First-principles data

When N5 Nb2 Ti3 (space group I4/mmm) is calculated with MACE-MPA-0 (machine-learned potential) (remark: without LO-TO splitting), the highest-frequency Γ mode without LO–TO splitting is 544 1/cm.
We ran GFN1-xTB (tight binding) on ordered Si0.5Ge0.5 (space group P-3m1) (+1.5% biaxial strain parallel to (0001)) and found that its V/N is 23.7 A^3/atom.
We ran PET-OMat-S (machine-learned potential) on Au5 Pd3 Sn8 (space group P-3m1) and found that its elastic tensor component C44 is 28.08 GPa, its ν (Hill average) is 0.402, its longitudinal sound velocity v_l (polycrystalline) is 3.086 km/s, its polycrystalline transverse sound velocity is 1.248 km/s and its Debye temperature from elastic wave velocities is 148.9 K.
When SnSi2Ge3 (space group Cc) is calculated with DFT (PBE) (remark: doubtful), the conduction-band effective mass is 0.13 m_e.
When ordered Sn0.25Si0.75O2 (space group P3m1) is calculated with DFT (PBEsol), the V/N is 19.5 A^3/atom.
We ran DFT (PBE) on CdCo2O3 (space group C2/m) (-1% biaxial strain in the (001) plane) and found that its longest Cd bond length in the first coordination shell is 2.386 angstrom and its strain perpendicular to the (001) plane is 1.255 %.
We ran DFT (PBEsol) on As1 In2 N1 (space group P-4m2) and found that its elastic tensor component C13 is 69.67 GPa, its elastic tensor component C33 is 104.5 GPa, its elastic tensor component C44 is 33.88 GPa, its ν (Hill average) is 0.357, its calculated Vickers hardness (empirical relation) is 3.950 GPa and its longitudinal sound velocity v_l (polycrystalline) is 4.340 km/s.
We ran PW91 on La4Se3S2O2 (space group Amm2) and found that its lowest zone-centre optic mode frequency (negative when imaginary) is -109.7 1/cm.
When defect stannite ZnIn2Se4 (space group I-42m) is calculated with DFT (PBEsol) (remark: doubtful: it includes the strain energy of another functional's geometry), the E_form is -0.55 eV atom⁻¹.
We ran LAK on Ge1 O6 Si2 (space group C2) (remark: doubtful) and found that its harmonic mean of the directional hole effective masses is 3.402 m_e.
We ran DFT (PBE) on Ge1 Sb1 (space group Fm-3m) and found that its a is 5.821 angstrom, its theoretical density is 6.546 g/cc, its mean nearest-neighbour (NN) spacing is 2.911 angstrom, its shortest Ge–neighbor distance in the first coordination shell is 2.911 angstrom and its longest Ge bond length in the first coordination shell is 2.911 angstrom.
We ran PET-OMat-S (machine-learned potential) on In2 Te5 (space group I4/m) and found that its bulk modulus B is 15 GPa.
When ordered Zr0.5Ti0.5N (space group P4/mmm) (at 3 gigapascals) is calculated with DFT (PBEsol), the dilatation ΔV/V is -1.057 %.
We ran rSCAN on antiperovskite NiFe3N and found that its net magnetization is 1.73 μ_B/atom. Experimentally, it has a saturation moment per atom of 1.43 μB (powder).
We ran MACE-MPA-0 (machine-learned potential) on Cr1 O3 V1 (space group R32) (-1% biaxial strain parallel to (0001)) and found that its energy relative to the unstrained structure is 2.126 meV/atom and its avg. in-plane stress (+ = tension) is -3.288 GPa.
We ran optB88-vdW on Co3Pb2S2 (space group R-3m) and found that its E_form is -0.30 eV atom⁻¹.